Simulation summary

PBE predicts that TiSiO4 (Cmmm) (+1.6% biaxial strain in the (001) plane, other dimensions held) has a min. optical phonon freq. at Γ (imag. as negative) of -103.9 cm⁻¹.
MACE-MPA-0 (machine-learned potential) gives TaMo2CN2 (Amm2) a volume of 10.3 Å^3/atom.
rSCAN gives NbAs (I41md) a volume of 17.7 Å^3/atom. When it is measured, the volume is 17.39 Å³/atom (diffraction).
PBE gives Bi3Zr5As (P63/mcm) a lattice constant a of 8.809 angstrom, a c-axis length of 6.085 angstrom, a theoretical density of 9.403 g/cm^3 and an average nearest-neighbor distance ⟨dNN⟩ of 2.908 angstrom.
r²SCAN predicts that Mg4PbP2Bi2 (P4/mmm) has a formation energy from the elements of -0.26 eV/atom.
PET-OMat-S (machine-learned potential) predicts that Mn6SSe4Te (P3m1) has a bulk modulus B0 of 44 GPa.
r²SCAN gives Ta2MoCN2 (Amm2) a N(E) within ~0.2 eV of EF of 0.166 states/eV per atom.
SevenNet-0 (machine-learned potential) predicts that MgCaBaTeO6 (F-43m) (remark: without LO-TO splitting) has a maximum zone-center phonon frequency (no LO-TO splitting) of 745 cm⁻¹.